crystal	space group	system	functional	result	experimental value
monoclinic In2SiGeO7	Cm	-0.8% uniaxial strain along [001]	DFT-PBEsol	a-axis length 6.614 Å; cell length b 8.800 Å; lattice constant c 4.810 Å; mass density 5.364 g cm⁻³; mean nearest-neighbour distance 1.762 Å; minimum first-shell coordination distance d_min of O 1.612 Å	-
demicheleite-(Br) (BiSBr)	Pnma	-1.5% biaxial strain in the (100) plane	PBE+D3	volume per atom 27.4 A^3/atom	unstrained BiSBr (Pnma): volume 26.00 Å³/atom (diffraction)